{"compound": "tantalum niobium arsenide (Ta4Nb2As3)", "space_group": "Amm2", "method": "DFT-PBE", "formation energy [eV per atom]": -0.4}
{"compound": "manganese iridium nitride (Mn3IrN)", "space_group": "P-4m2", "method": "DFT-PBE", "volume [Å³ per atom]": 11, "experimental value": "Mn3IrN (Pm-3m): volume = 11.98 Å³/atom (diffraction)"}